zinc-blende GaP (space group #216); PBEsol; c44 67.43 GPa; Hill-averaged Poisson ratio 0.243; Vickers hardness (empirical model) 8.012 GPa; polycrystalline longitudinal elastic wave velocity vl 6.126 km/s; polycrystalline shear wave velocity 3.570 km/s; elastic Debye temperature θD 433.8 K; vs observed: C44 70.47 GPa (single crystal, 300 K), Poisson's ratio 0.31 (single crystal), Knoop hardness 9.45 GPa (25 g load, varies by ±1550 MPa with indenter orientation), longitudinal speed of sound 6.32 km/s (298 K), transverse speed of sound 3.75 km/s, Debye temperature 456 K (zincblende)
tetragonal Al₄AsBi₃ (space group #115); PET-MAD-S 1.6 (machine-learned potential); c44 39.04 GPa; Hill-averaged Poisson ratio 0.252; polycrystalline longitudinal elastic wave velocity vl 3.958 km/s; polycrystalline shear wave velocity 2.279 km/s; elastic Debye temperature θD 243.0 K
tetragonal Ti₃NbN₄ (space group #123); PET-OMat-S (machine-learned potential); c44 108.5 GPa; Hill-averaged Poisson ratio 0.281; polycrystalline longitudinal elastic wave velocity vl 8.730 km/s; polycrystalline shear wave velocity 4.815 km/s; elastic Debye temperature θD 740.9 K
tetragonal GaB₂P₃ (space group #119); PET-MAD-S 1.6 (machine-learned potential); c44 127.6 GPa; Hill-averaged Poisson ratio 0.192; Vickers hardness (empirical model) 15.80 GPa; polycrystalline longitudinal elastic wave velocity vl 8.740 km/s; polycrystalline shear wave velocity 5.396 km/s; elastic Debye temperature θD 732.0 K
tetragonal AlCu (space group #129); PBEsol; c44 85.80 GPa
tetragonal InAl₂NAs₂ (space group #119); PBEsol; c44 38.69 GPa; Hill-averaged Poisson ratio 0.319; Vickers hardness (empirical model) 5.328 GPa; polycrystalline longitudinal elastic wave velocity vl 5.224 km/s; polycrystalline shear wave velocity 2.696 km/s; elastic Debye temperature θD 337.0 K
tetragonal NiRuAl₂ (space group #123); PET-OMat-S (machine-learned potential); c44 104.7 GPa; Hill-averaged Poisson ratio 0.262; polycrystalline longitudinal elastic wave velocity vl 6.588 km/s; polycrystalline shear wave velocity 3.744 km/s; elastic Debye temperature θD 528.8 K
tetragonal ordered In₀.₇₅Ga₀.₂₅N (space group #115); PBEsol; c44 88.90 GPa; Hill-averaged Poisson ratio 0.315; Vickers hardness (empirical model) 9.257 GPa; polycrystalline longitudinal elastic wave velocity vl 5.788 km/s; polycrystalline shear wave velocity 3.006 km/s; elastic Debye temperature θD 411.8 K
rhombohedral TlSbTe₂ (space group #166); PBEsol; c44 34.62 GPa; Hill-averaged Poisson ratio 0.249; polycrystalline longitudinal elastic wave velocity vl 2.978 km/s; polycrystalline shear wave velocity 1.721 km/s; elastic Debye temperature θD 178.5 K
trigonal TiNbC₂ (space group #164); MACE-MPA-0 (machine-learned potential); c44 107.5 GPa; Hill-averaged Poisson ratio 0.305; polycrystalline longitudinal elastic wave velocity vl 8.259 km/s; polycrystalline shear wave velocity 4.373 km/s; elastic Debye temperature θD 648.7 K
cubic ordered Ta₀.₅Nb₀.₅Mo (space group #225), in the TaWMo₂ lattice; PBEsol; c44 83.30 GPa; Drude ħω_p (rms average over x, y and z) 8.506 eV; ρ0λ averaged over transport directions 6.281 10⁻¹⁶ Ω m²; Hill-averaged Poisson ratio 0.331; polycrystalline longitudinal elastic wave velocity vl 5.756 km/s; polycrystalline shear wave velocity 2.893 km/s
trigonal InAuAgSn (space group #156); PET-MAD-S 1.6 (machine-learned potential); c44 23.93 GPa; Hill-averaged Poisson ratio 0.420
trigonal YScAlN₃ (space group #156), -3% (0001) biaxial strain; PBEsol; c44 138.4 GPa; E_strain 31.30 meV per atom; ⟨σ∥⟩ (tension positive) -15.34 GPa; Hill-averaged Poisson ratio 0.249; polycrystalline longitudinal elastic wave velocity vl 9.158 km/s; polycrystalline shear wave velocity 5.294 km/s
cubic KMgH₃ (space group #221); PBEsol; c44 39.27 GPa; Hill-averaged Poisson ratio 0.150; polycrystalline longitudinal elastic wave velocity vl 6.838 km/s; polycrystalline shear wave velocity 4.389 km/s; elastic Debye temperature θD 618.4 K
hexagonal graphite (C); rev-vdW-DF2; c44 3.67 GPa; Hill-averaged Poisson ratio 0.211; vs observed: C44 4.5 GPa (graphite), Poisson's ratio 0.31 (graphite, polycrystal, 298 K, isotropic graphite, extrapolated to zero porosity)
wurtzite AlN (space group P63mc); PET-OMAD-S (machine-learned potential); c44 104.1 GPa; Hill-averaged Poisson ratio 0.248; Vickers hardness (empirical model) 17.67 GPa; polycrystalline longitudinal elastic wave velocity vl 10.36 km/s; polycrystalline shear wave velocity 6.000 km/s; elastic Debye temperature θD 906.4 K; vs observed: C44 124.6 GPa (single crystal, 300 K), Poisson's ratio 0.24 (ceramic, substrate material), Vickers hardness 1230 kgf/mm² (wurtzite), longitudinal speed of sound 10127 m/s, or 10.127 km/s (wurtzite), transverse speed of sound 6.4 km/s (from the single-crystal elastic constants), Debye temperature 966 K (single crystal, from elastic constants, average of measured single-crystal elastic constants)